Calculated properties

Calculations on Zr3MnO (Pm-3m, #221) with SCAN+rVV10 yield a mean atomic volume of 17.4 A^3/atom.

With r²SCAN, we obtain for BaYLiAg (I4/mmm, #139) a mean atomic volume of 29.7 A^3/atom.

With LDA, we obtain for CsCaLaI6 (P312, #149) (remark: doubtful: it relaxed to a cell whose proportions differ from the given one's by over 8%) a mean atomic volume of 47.2 A^3/atom.

With LDA, we obtain for NiS2 (nickel disulphide) (Pnnm, #58) a mean atomic volume of 14.0 A^3/atom. In experiments on NiS2 (Pa-3), the volume is 15.32 Å³/atom (295 K, diffraction).

With AM05, we obtain for L12 CrNi3 (ε_[001] = -2%, uniaxial) a mean atomic volume of 10.6 A^3/atom.

Calculations on AuNi2Sn (P4/mmm, #123) with HSE12+SOC yield a mean atomic volume of 14.2 A^3/atom.

With SevenNet-l3i5 (machine-learned potential), we obtain for Sn3GeO8 (P-4m2) (at 5 GPa) a mean atomic volume of 13.0 A^3/atom.

With HSE06+D3, we obtain for CO2 (carbon dioxide) (R-3m, #166) (at a pressure of 6 GPa) a mean atomic volume of 11.2 A^3/atom. Experiment gives CO2 (Pa-3) at ambient pressure a volume of 14.82 Å³/atom (150 K, diffraction).